At the PBEsol level, orthorhombic Ta₆C₅N (Amm2, No. 38) shows a cell volume per atom of 11.8 A^3/atom.

According to PBEsol, hexagonal HfNiGa (P6̄2m, No. 189) has a cell volume per atom of 14.9 A^3/atom.

According to r2SCAN, monoclinic Ca₃NbVO₈ (Cm, No. 8) has a cell volume per atom of 13.9 A^3/atom.

According to r2SCAN+rVV10, orthorhombic Ni₆Cu₅Al (Immm, No. 71) has a cell volume per atom of 10.9 A^3/atom.

According to MACE-MPA-0 (machine-learned potential), tetragonal actinium oxychloride (P4/nmm, No. 129) has a cell volume per atom of 21.8 A^3/atom. As measured, it has a volume of 21.31 Å³/atom (diffraction).

At the PBEsol level, pyrite-type SnO2 (Pa-3) shows a cell volume per atom of 11.2 A^3/atom. In the lab, SnO2 (P42/mnm) shows a volume of 11.91 Å³/atom (diffraction).

At the HSE06 level, orthorhombic RuCoNiCu₂Al₅ (Amm2, No. 38) shows a cell volume per atom of 12.7 A^3/atom.

At the PBEsol level, monoclinic MnCoPdAu₆ (Cm, No. 8) shows a cell volume per atom of 15.7 A^3/atom.